{"compound": "ZnGa2GeO6", "space_group": "P-3m1", "method": "rVV10", "G_VRH [GPa]": 41.80, "polycrystalline Young's modulus (Hill) [GPa]": 107.4, "elastic stiffness constant C11 [GPa]": 230.4, "elastic stiffness constant C12 [GPa]": 104.1, "elastic stiffness constant C13 [GPa]": 41.00, "elastic stiffness constant C33 [GPa]": 71.56}
{"compound": "CaGd2InS", "space_group": "P4/mmm", "method": "SevenNet-0 (machine-learned potential)", "remark": "not the ground state", "G_VRH [GPa]": 21.28, "polycrystalline Young's modulus (Hill) [GPa]": 57.53, "elastic stiffness constant C11 [GPa]": 144.6, "elastic stiffness constant C12 [GPa]": 37.86, "elastic stiffness constant C13 [GPa]": 27.71, "elastic stiffness constant C33 [GPa]": 113.6}
{"compound": "Ti2Nb2CN3", "space_group": "Imm2", "method": "PET-OMat-S (machine-learned potential)", "G_VRH [GPa]": 150.1, "polycrystalline Young's modulus (Hill) [GPa]": 379.6, "Voigt-Reuss-Hill Poisson ratio ν_VRH": 0.264, "v_L (polycrystal) [km/s]": 8.406, "polycrystalline transverse sound velocity [km/s]": 4.759, "θ_D from elastic constants [K]": 719.4}
{"compound": "HgZn2S2Se", "space_group": "Imm2", "method": "Stillinger-Weber (force field)", "G_VRH [GPa]": 23.36, "polycrystalline Young's modulus (Hill) [GPa]": 63.32, "Voigt-Reuss-Hill Poisson ratio ν_VRH": 0.355, "v_L (polycrystal) [km/s]": 4.216, "polycrystalline transverse sound velocity [km/s]": 1.998, "θ_D from elastic constants [K]": 237.3}
{"compound": "hexagonal LiO2Ta", "space_group": "P6_3/mmc", "method": "PET-OMAD-S (machine-learned potential)", "G_VRH [GPa]": 115.3, "polycrystalline Young's modulus (Hill) [GPa]": 275.3, "elastic stiffness constant C11 [GPa]": 470.6, "elastic stiffness constant C12 [GPa]": 104.1, "elastic stiffness constant C13 [GPa]": 14.31, "elastic stiffness constant C33 [GPa]": 243.1}
{"compound": "Sc2Y3AlN6", "space_group": "Cmmm", "method": "PET-OMAD-S (machine-learned potential)", "G_VRH [GPa]": 119.9, "polycrystalline Young's modulus (Hill) [GPa]": 293.6, "Voigt-Reuss-Hill Poisson ratio ν_VRH": 0.225, "v_L (polycrystal) [km/s]": 8.049, "polycrystalline transverse sound velocity [km/s]": 4.797, "θ_D from elastic constants [K]": 682.7}
{"compound": "Sb2AsBi9", "space_group": "P1", "method": "rVV10", "G_VRH [GPa]": 15.56, "polycrystalline Young's modulus (Hill) [GPa]": 40.41, "Voigt-Reuss-Hill Poisson ratio ν_VRH": 0.299}
{"compound": "orthorhombic Cd2S2Se2Ti", "space_group": "Fmm2", "method": "PBEsol", "G_VRH [GPa]": 11.29, "polycrystalline Young's modulus (Hill) [GPa]": 29.52, "Voigt-Reuss-Hill Poisson ratio ν_VRH": 0.307, "v_L (polycrystal) [km/s]": 3.015, "polycrystalline transverse sound velocity [km/s]": 1.590}
{"compound": "trigonal Al2MgO6Sn", "space_group": "P-3m1", "method": "rVV10", "G_VRH [GPa]": 58.98, "polycrystalline Young's modulus (Hill) [GPa]": 145.2, "elastic stiffness constant C11 [GPa]": 282.8, "elastic stiffness constant C12 [GPa]": 94.43, "elastic stiffness constant C13 [GPa]": 47.79, "elastic stiffness constant C33 [GPa]": 70.20}
{"compound": "tetragonal copper monoxide", "space_group": "P4_2/mmc", "method": "PET-OMAD-S (machine-learned potential)", "G_VRH [GPa]": 17.05, "polycrystalline Young's modulus (Hill) [GPa]": 49.29, "elastic stiffness constant C11 [GPa]": 198.6, "elastic stiffness constant C12 [GPa]": 79.10, "elastic stiffness constant C13 [GPa]": 139.6, "elastic stiffness constant C33 [GPa]": 338.7, "measured": "CuO (C2/c): shear modulus 47 GPa (polycrystal, measured elastic data extrapolated to full density), Young's modulus 125 GPa (polycrystal, measured elastic data extrapolated to full density)"}
{"compound": "triclinic ordered SiMo0.5W0.5O5", "space_group": "P-1", "method": "PBEsol", "G_VRH [GPa]": 51.23, "polycrystalline Young's modulus (Hill) [GPa]": 125.3, "highest Γ-point phonon frequency of the simulation cell [cm⁻¹]": 1068, "Voigt-Reuss-Hill Poisson ratio ν_VRH": 0.223, "v_L (polycrystal) [km/s]": 5.589, "polycrystalline transverse sound velocity [km/s]": 3.337}
{"compound": "K2AsF5", "space_group": "I4mm", "method": "LDA", "G_VRH [GPa]": 11.21, "polycrystalline Young's modulus (Hill) [GPa]": 29.57, "elastic stiffness constant C11 [GPa]": 45.25, "elastic stiffness constant C12 [GPa]": 17.02, "elastic stiffness constant C13 [GPa]": 19.70}
{"compound": "trigonal ordered Mg1.5Hg0.5MnSe3", "space_group": "P3m1", "method": "PBEsol", "remark": "not the ground state", "G_VRH [GPa]": 13.29, "polycrystalline Young's modulus (Hill) [GPa]": 36.68, "elastic stiffness constant C11 [GPa]": 71.14, "elastic stiffness constant C12 [GPa]": 45.39, "elastic stiffness constant C13 [GPa]": 38.48, "elastic stiffness constant C33 [GPa]": 70.50}
{"compound": "trigonal MgNi2Pd3", "space_group": "P-3m1", "method": "EAM (force field)", "G_VRH [GPa]": 23.81, "polycrystalline Young's modulus (Hill) [GPa]": 67.28, "elastic stiffness constant C11 [GPa]": 211.7, "elastic stiffness constant C12 [GPa]": 120.6, "elastic stiffness constant C13 [GPa]": 87.58, "elastic stiffness constant C33 [GPa]": 162.6}
{"compound": "rhombohedral ordered In0.6Ga0.4As0.4P0.6", "space_group": "R3m", "method": "SevenNet-0 (machine-learned potential)", "G_VRH [GPa]": 21.90, "polycrystalline Young's modulus (Hill) [GPa]": 57.66, "elastic stiffness constant C11 [GPa]": 84.65, "elastic stiffness constant C12 [GPa]": 38.83, "elastic stiffness constant C13 [GPa]": 34.83, "elastic stiffness constant C33 [GPa]": 85.73}
{"compound": "Zn7S2Se3Te2", "space_group": "R3m", "method": "Stillinger-Weber (force field)", "G_VRH [GPa]": 35.32, "polycrystalline Young's modulus (Hill) [GPa]": 93.39, "elastic stiffness constant C11 [GPa]": 157.2, "elastic stiffness constant C12 [GPa]": 73.94, "elastic stiffness constant C13 [GPa]": 54.13, "elastic stiffness constant C33 [GPa]": 120.8}
{"compound": "Mg3ZnSi2S8", "space_group": "R-3m", "method": "PET-OMat-S (machine-learned potential)", "G_VRH [GPa]": 41.22, "polycrystalline Young's modulus (Hill) [GPa]": 105.1, "highest Γ-point phonon frequency of the simulation cell [cm⁻¹]": 452.7, "energy relative to the composition-weighted average of Mg2SiS4 and Zn2SiS4 in their Fd-3m forms [meV/atom]": 1.343, "Voigt-Reuss-Hill Poisson ratio ν_VRH": 0.274, "v_L (polycrystal) [km/s]": 6.841}
{"compound": "Sr2SBr2", "space_group": "R-3m", "method": "PET-OMAD-S+D3(BJ) (machine-learned potential)", "G_VRH [GPa]": 13.20, "polycrystalline Young's modulus (Hill) [GPa]": 33.94, "elastic stiffness constant C11 [GPa]": 55.13, "elastic stiffness constant C12 [GPa]": 16.66, "elastic stiffness constant C13 [GPa]": 17.21, "elastic stiffness constant C33 [GPa]": 32.09}
{"compound": "PtNiGeSi", "space_group": "Pmn21", "method": "MACE-MPA-0 (machine-learned potential)", "G_VRH [GPa]": 54.06, "polycrystalline Young's modulus (Hill) [GPa]": 144.2, "Voigt-Reuss-Hill Poisson ratio ν_VRH": 0.334, "v_L (polycrystal) [km/s]": 4.640, "polycrystalline transverse sound velocity [km/s]": 2.318, "θ_D from elastic constants [K]": 316.6}
{"compound": "monoclinic MoNa2O2Te2", "space_group": "C2/c", "method": "PBEsol", "G_VRH [GPa]": 5.34, "polycrystalline Young's modulus (Hill) [GPa]": 14.27, "Voigt-Reuss-Hill Poisson ratio ν_VRH": 0.335, "v_L (polycrystal) [km/s]": 2.377, "polycrystalline transverse sound velocity [km/s]": 1.185}
{"compound": "orthorhombic ordered Rb0.5Na0.5Mg0.25Zn0.75As", "space_group": "Fmm2", "method": "PBEsol", "G_VRH [GPa]": 15.00, "polycrystalline Young's modulus (Hill) [GPa]": 37.60, "highest Γ-point phonon frequency of the simulation cell [cm⁻¹]": 298.9, "energy relative to the composition-weighted average of RbNaMg2As2 and RbNaZn2As2 in their P4mm forms [meV/atom]": -1.094, "Voigt-Reuss-Hill Poisson ratio ν_VRH": 0.253, "v_L (polycrystal) [km/s]": 3.305}
{"compound": "HfSe5", "space_group": "Cmcm", "method": "PET-OMAD-S+D3(BJ) (machine-learned potential)", "G_VRH [GPa]": 19.44, "polycrystalline Young's modulus (Hill) [GPa]": 49.87, "highest Γ-point phonon frequency of the simulation cell [cm⁻¹]": 283.5, "Voigt-Reuss-Hill Poisson ratio ν_VRH": 0.283}
{"compound": "monoclinic C2F4Lu3Y", "space_group": "Cm", "method": "PBEsol", "G_VRH [GPa]": 21.49, "polycrystalline Young's modulus (Hill) [GPa]": 51.99, "Voigt-Reuss-Hill Poisson ratio ν_VRH": 0.210, "v_L (polycrystal) [km/s]": 2.836, "polycrystalline transverse sound velocity [km/s]": 1.718}
{"compound": "monoclinic AgCdInS3", "space_group": "Cm", "method": "PET-OMat-S (machine-learned potential)", "G_VRH [GPa]": 15.85, "polycrystalline Young's modulus (Hill) [GPa]": 43.13, "Voigt-Reuss-Hill Poisson ratio ν_VRH": 0.360, "v_L (polycrystal) [km/s]": 3.942, "polycrystalline transverse sound velocity [km/s]": 1.844, "θ_D from elastic constants [K]": 209.7}